DFT results

Task: estimate the DFT-HSE06 result for tetragonal Ag<sub>3</sub>RuY<sub>4</sub> in P4/mmm.
Answer: electronic DOS in a window of about ±0.2 eV centered on the Fermi energy 0.557 states/eV per atom

Q: What does BEEF-vdW give for orthorhombic Ga<sub>3</sub>AgSc<sub>2</sub> in Pmm2?
A: The volume per atom is 19 Å^3/atom.

Task: estimate the HISS result for rhombohedral AuPt in R-3m.
Answer: electronic DOS in a window of about ±0.2 eV centered on the Fermi energy 0.354 states/eV per atom and mean Fermi velocity ⟨v<sub>F</sub>⟩ 9.985 10⁵ m/s

Task: estimate the PET-OMat-S (machine-learned potential) result for Sc2In3N5 in Imm2.
Answer: lowest ω<sub>opt</sub>(Γ) (< 0 if imaginary) 79.73 cm⁻¹, directionally averaged lattice thermal conductivity κ<sub>L</sub> at 300 K 35.08 W/(m·K) and average κ<sub>L</sub> at 300 K (isotopically pure) 35.23 W/(m·K)

Experimentally, GaP (P63mc) has a band gap of 2.19 eV (nanostructure, film, 10 K, photoluminescence excitation).
Q: What does DFT-HSE06 give for hexagonal gallium monophosphide?
A: The calculated bandgap is 2.2 eV.

Task: estimate the DFT-PBEsol result for orthorhombic HfSi (hafnium monosilicide) in Cmcm (constrained to the TiSi lattice).
Answer: room-temperature resistivity 7 uOhm cm

Q: What does DFT-r2SCAN give for HfIr2In in I4/mmm?
A: The a is 4.315 Å, the c is 7.241 Å, the density is 16.70 g/cm³ and the average nearest-neighbor distance ⟨d<sub>NN</sub>⟩ is 2.816 Å.

Task: estimate the r2SCAN+D3(BJ) result for cinnabar (HgS) in P3221.
Answer: lowest ω<sub>opt</sub>(Γ) (< 0 if imaginary) 36.32 cm⁻¹